Crystal; Space group; Case; Method; Remark; Computed VBM–CBM gap [eV]; experiment
tetragonal Sr2NiWO6; -; -; r²SCAN; -; 2.24; band gap = 3.3 eV (powder, UV-vis diffuse reflectance)
α-TiNBr; Pmmn; -; HSE; -; 1.60; -
rhombohedral BaTiO3; -; uniaxial ε_[0001] = +2%, ε⊥ = 0; PBEsol+U; -; 2.96; unstrained BaTiO3 (P4mm): band gap = 3.23 eV
ordered MoSe0.5Te1.5; -; atomically thin sheet, uniaxial strain of +0.5% in the sheet plane, transverse to the shortest primitive vector; HSE; -; 1.74; -
Zn6S3SeTe2; P3m1; (0001) biaxial strain, ε = -0.8%; HSE06@PBE; -; 1.19; -
RbK2Mn2F7; I4/mmm; -; PBE0; not the ground state; 4.85; -
zircon-type YAsO4; -; -; r²SCAN; -; 4.72; -
InGaAlAs3; Imm2; -; HSE06@PBE; -; 1.21; -
PbAlGeH; P3m1; -1.5% uniaxial strain parallel to [0001]; GGA-PBEsol; -; 0.00; -
SrGeO3; R32; at p = 15 GPa; HSE06@PBE; -; 3.41; SrGeO3 (cubic perovskite, Pm-3m) at ambient pressure: band gap = 2.7 eV
W2Mo; Fmmm; +3% uniaxial strain along [100]; GGA-PBE; -; 0.00; -
K2LiVS4; Fddd; +2% biaxial strain in the (001) plane; PBEsol+U; -; 1.85; -
TiOHCl; Pmm2; +1.6% (001) biaxial strain, out-of-plane dimension fixed; GGA-PBEsol; -; 0.00; -
MoB2; P63/mmc; (11-20) biaxial strain, ε = +4.5%; LAK; -; 0.00; unstrained MoB2 (phase not stated): band gap = 0 eV (a metal, no gap)
HfTa4NbC6; P3m1; -; GGA-PBE; -; 0.00; -
BiIn3O6; R3; -; DFT-LDA; -; 1.71; -
TaVO5; P2/m; -; GGA-PBEsol; -; 0.98; -
Zr2CO; P63/mmc; -; r²SCAN; -; 0.00; -
2H delafossite AgInO2; -; -; GW (G0W0@PBE); -; 1.33; AgInO2 (α, delafossite, R-3m): band gap = 1.92 eV
Mn6RuPtC2; P4/mmm; on the lattice of Mn6RuPtN2; WC; doubtful; 0.00; -
NiHf2; Fm-3m; -; DFT-LDA; -; 0.00; NiHf2 (C16, I4/mcm): band gap = 0 eV (a metal, no gap)
WMo3S4Se4; P3m1; -3% uniaxial strain parallel to [11-20]; vdW-DF; -; 0.58; -
MgTe3; P-421m; -; GGA-PBE; -; 0.69; -
PdNiGe2; Pmn21; -; BLYP; -; 0.00; -
Pb6SSe2Te3; C2/m; -; WC; -; 0.40; -
In3AlGa2P3As3; P31m; +1% biaxial strain in the (0001) plane; r2SCAN+D3(BJ); -; 0.28; -
SnZnSi2O6; C2/c; +2.25% biaxial strain in the (100) plane, other dimensions held; HSE06@PBE; -; 4.30; -
SnGe4SeTe4; Cm; -; DFT-LDA; -; 0.47; -
Sn4SSeTe2; Pm; in the Pb4SSeTe2 lattice; DFT-LDA; -; 0.53; -
ordered Ga0.5Al0.5As; Cm; P1 site ordering; HSE06@PBE; -; 1.57; -
wurtzite BeTe; -; (0001) biaxial strain, ε = +1.5%; RPBE; -; 2.35; unstrained BeTe (F-43m): band gap = 2.8 eV (indirect)
W3MoS2Se6; P3m1; +1.2% uniaxial strain parallel to [11-20]; GFN1-xTB (tight binding); -; 1.12; -